DFT results

Compound; Symmetry; Case; measured; Method; Remark; Result
Li2 Mn1 Se4 Si1; I-42m; biaxially strained by +1.5% in the (001) plane; -; MS2; -; magnetic moment 0.62 μB per atom
Hf3NbC2Si2; P3m1; +3% uniaxial strain along [1-100]; -; r2SCAN meta-GGA; -; volume 15.2 Å³ per atom
C6H4BrNO2; P1; at 2 gigapascals; -; PBEsol+D3(BJ); -; electron effective mass 3.93 electron masses
C2 I4 O2 Pt2; C2/c; at 2 gigapascals; -; HSE06+D3; -; "lattice constant a 10.11 Å; lattice constant b 8.797 Å; lattice constant c 12.39 Å; density 6.142 g/cm³; mean distance to the nearest neighbour 1.868 Å; shortest distance from C to its first shell of neighbours 1.137 Å"
C10H10Fe; P2_1/c; at 2 gigapascals; -; GW (G0W0@HSE06); -; computed band gap 5.26 eV
Co1 Fe6 Si1; P4/mmm; biaxially strained by +1.5% in the (110) plane; -; DFT (PBEsol); -; volume 10.9 Å³ per atom
Ag1 Al3 Co3 Cu1; P4mm; -; -; HSE06 hybrid DFT; doubtful: it includes the strain energy of another functional's geometry; formation energy -0.15 eV per atom
ZrSe3; P21/m; +1.6% uniaxial strain along [001]; ZrSe3 (P21/m): a = 5.411, b = 3.749, c = 9.44 Å (on the paper's own axes); HSE06+D3; -; "lattice constant a 5.398 Å; lattice constant b 3.745 Å; lattice constant c 9.794 Å; density 5.564 g/cm³; mean distance to the nearest neighbour 2.529 Å; shortest distance from Zr to its first shell of neighbours 2.724 Å"
WMoRuCo5; C2; -2.4% uniaxial strain along [010], other dimensions held; -; r²SCAN+rVV10; -; density of states within about 0.4 eV of the Fermi level 0.822 states/eV per atom
C1 Cr1 Mn1 Sc2 Si2; Cm; ordered, space group Cm, 100% unlike pairs; -; v2-sregTM; doubtful; computed band gap 0.00 eV
Nb7 Ru1; Im-3m; -; -; MACE-MPA-0 (machine-learned potential); -; volume 17.5 Å³ per atom
Ga1 Y1 Zn1; P-6m2; -; -; r2SCAN meta-GGA; -; formation energy -0.65 eV per atom